Ga3InN4 [P3m1] | GW (G0W0@PBE) | computed direct band gap: 1.540 eV; vs observed: Ga3InN4 (alloy, P63mc): band gap 2.55 eV (film, 105 nm, 295 K, optical transmission)
MgTa2O6 [P42/mnm], -0.8% uniaxial strain along [001] | PBEsol | computed direct band gap: 2.930 eV; vs observed: MgTa2O6 (P42/mnm): optical gap 4.28 eV (at an unstated temperature, from the absorption edge in transmission, on a single crystal)
HgSe [P3_221] | HSE06@PBE | computed direct band gap: 1.780 eV; vs observed: HgSe (F-43m): band gap 0.0 eV (zero-gap material)
Ge5Si [Imm2], +1.5% biaxial strain in the (001) plane | PBEsol (remark: doubtful: the gap is so narrow that the bands may be crossed or inverted) | computed direct band gap: 0.174 eV
3C-SiC [F-43m] | PBE+D4 | computed direct band gap: 4.615 eV; vs observed: smallest direct gap 6.0 eV (cubic, 300 K)
ordered W0.5Mo0.5Te2 [P-6m2], applied [1-100]–[0001] shear of +3.6% | rev-vdW-DF2 | computed direct band gap: 0.924 eV
ordered Ga0.75Al0.25As [I-42m], (100)-plane biaxial strain: +0.5% | r2SCAN | computed direct band gap: 1.250 eV; vs observed: Ga0.75Al0.25As (alloy, F-43m): band gap 1.81 eV (film, 300 K, direct, reflectivity)
AlInGa4P4As2 [Cm], +2% biaxial strain parallel to (100), zero out-of-plane strain | HSE06 | computed direct band gap: 1.764 eV